DFT results

[r2SCAN] TiFeSb (F-43m), (110) surface: surface energy = 1.52 J/m^2
[PBEsol] MoCrAl3Si (Pc, no. 7): ρ_calc = 5.11 g/cm3, electronic DOS g(EF) = 0.59 per eV per atom
[r2SCAN] TlZr2S4 (P21/m): mean atomic volume = 26.0 A^3/atom
[r2SCAN] Ti2W2AlC3 (P-6m2, no. 187): enthalpy of formation = -0.50 eV/atom
[r2SCAN] Zr15GeO32 (I-42m, no. 121): mean atomic volume = 11.2 A^3/atom
[r2SCAN+rVV10] pyrochlore In2Ge2O7(111) slab (remark: may be polar): surface energy = 1.89 J/m^2
[a fit to the RPA's screening (on r2SCAN's bands)] BeGeN2 (Pmc2_1, no. 26): inverse screening length μ = 1.47 Å⁻¹
[an independent-particle absorption spectrum (r2SCAN, shifted to HSE06's gap)] AgSbO3 (Pmma, no. 51), gap: HSE06, wavelength: 589, thickness: 500: computed absorption onset relative to the band gap = 0.44 eV, RI at 589 nm = 2.19, 589 nm birefringence = 0.051
[r2SCAN+rVV10] NiCoTaTe2 (Pnma, no. 62): net spin moment = 0.00 μB/atom
[r2SCAN] Fe9Ga(121) slab (P4/m, no. 83): electron work function = 4.78 eV
[derived from HSE06, and from the study of a defect (r2SCAN, against HSE06's band edges)] KGa3O5 (Pna2_1, no. 33), H_i defect: ΔEf(H⁺) for EF at the donor level of hydrogen = 1.36 eV
[RPBE against the same mixture relaxed again] Ti2BO (Cmcm, no. 63), compare: mixture: E_RPBE(compound) − E_RPBE(competing-phase mixture) = 36 meV atom⁻¹
[r2SCAN+rVV10] BiReO5 (P-1, no. 2): ρ_calc = 6.98 g/cm3, decomposition energy (negative if stable) = -27 meV atom⁻¹, cohesive energy = 5.17 eV/atom
[r2SCAN+rVV10, without spin-orbit coupling, averaged at 300 K, over all directions] Ga2S3 (Cmc2_1, no. 36): avg. mh* = 1.33 m₀
[r2SCAN] MgZr2O5 (Cmcm, no. 63): mean atomic volume = 13.5 A^3/atom
[vdW-DF3-opt2] Al2S3 (R32, no. 155): net spin moment = 0.00 μB/atom
[r2SCAN+U+rVV10] CuGeO3 (C2/m): mean atomic volume = 12.3 A^3/atom; vs experimental value: CuGeO3 (Pmma): volume 11.95 Å³/atom (diffraction)
[HSE06] PtTi8Ge16O47 (P1, no. 1): mean atomic volume = 12.9 A^3/atom
[r2SCAN] Gd3Lu4ScH8O8 (P-4) (remark: the magnetic order is undecided): maximum local moment m_max = 6.83 μB, magnetization = 0.29 T, E(lowest non-FM order) − E(FM) = -2 meV per magnetic atom
[r2SCAN0] LiSr15(O2)16 (C2, no. 5) (remark: the magnetic order is undecided): net spin moment = 0.02 μB/atom
[r2SCAN+U+rVV10] Hg2NiF6 (P-3): modulus of rigidity = 31 GPa, E-modulus = 83 GPa
[r2SCAN] ErMgAu (P-62m, no. 189): bulk modulus K = 81 GPa
[r2SCANh] CdAl16Sn7O32 (Pm, no. 6): computed energy gap = 3.58 eV
[r2SCAN] KMg3Pd(AsO4)3 (C2/c): mean atomic volume = 12.2 A^3/atom